DFT results

Q: What does LDA give for the (110) surface plane of anatase (TiO2) (6.6 Å film)?
A: The surface energy σ is 1.63 J/m2.
In experiments on TiO2 (anatase, I41/amd), the mean surface energy is 0.7 J/m².

Task: estimate the rev-vdW-DF2 result for Br on the Te site in MoSeTe in P-3m1, trigonal (under +1.2% of biaxial strain in the (0001) plane (on the ordered crystal's own axes), 1 in 8) (remark: doubtful).
Answer: total spin moment per cell 0.285 Bohr magnetons and maximum local spin moment 0.076 Bohr magnetons

Q: What does PBEsol give for Si3Ge in P-4m2, tetragonal?
A: The max. Γ phonon freq. (computed cell) is 486.0 1/cm and the mixing enthalpy (reference states: Si and Ge, both in space group Fd-3m) is 14.03 meV/atom.

Task: estimate the optB88-vdW result for the (010) surface plane of C54 TiGe2 in Fddd, orthorhombic (10.7 Å film).
Answer: electron work function 4.76 eV

Task: estimate the r²SCAN+rVV10 result for a neutral Ag interstitial in BaAg2O2 in I41/amd, tetragonal (30-atom cell, from the pure elements).
Answer: E_f 2.32 eV

Q: What does PBEsol give for the (100) surface plane of β-Sn (17.3 Å film)?
A: The density of states within about 0.2 eV of the Fermi energy is 0.482 states/eV per atom.

Task: estimate the PBE result for the (010) surface of WMoGe2Si2 in Amm2 (9.3 Å film).
Answer: density of states within about 0.2 eV of the Fermi energy 0.511 states/eV per atom

Task: estimate the LDA result for In3Al2P3As2 in R3m, rhombohedral.
Answer: calculated min. direct gap 0.294 eV

Task: estimate the LDA result for Ba3SrTa2O9 in P-3m1, trigonal (remark: doubtful: it includes the strain energy of another functional's geometry).
Answer: E_f -3.34 eV atom⁻¹

Q: What does PBEsol give for the (010) surface of CsRbCu2O4 in Amm2 (12.7 Å film) (remark: doubtful)?
A: The calculated E_gap is 0.35 eV.

Task: estimate the PBE result for RbAuC2N2 in R-3.
Answer: lattice parameter a 8.019 Å, lattice constant c 26.46 Å, crystallographic density D_x 3.393 g/cc, average distance from each atom to its closest neighbor 1.622 Å and average distance between Au and its 2 nearest neighbours 1.977 Å

Q: What does HSE06@PBE give for alpha-PbO?
A: The calculated E_gap is 2.01 eV.
Measurements on it find a band gap of 1.8 eV (tetragonal alpha-PbO (litharge), single crystal, reflectivity).

Q: What does PBEsol give for a neutral Ge vacancy (site 4 of 5) in SnSi4Ge5 in Cm, monoclinic (30-atom cell)?
A: The mean outward relaxation of the nearest neighbours around the defect is -0.600 Å and the maximum change in position of a host atom is 1.947 Å.

Q: What does r2SCAN give for a two-dimensional crystal of WMoS2Se2 in Cm, monoclinic (2 layers) (remark: doubtful)?
A: The electron affinity (EA) is 3.92 eV.

Task: estimate the PBE+D3(BJ) result for a neutral S vacancy (site 3 of 3) in W2Mo2S3Se5 in P3m1, trigonal (36-atom cell).
Answer: mean outward relaxation of the nearest neighbours around the defect 0.011 Å and maximum change in position of a host atom 0.091 Å

Q: What does PBEsol give for the (110) surface plane of CuInAl in Fmmm, orthorhombic (8.8 Å film)?
A: The density of states within about 0.2 eV of the Fermi energy is 0.376 states/eV per atom.